Cu3Au-type ScPt3
functional: MS2
heat of formation: -1.06 eV atom⁻¹
experimental value: formation enthalpy -380 kJ/mol, or -0.98 eV/atom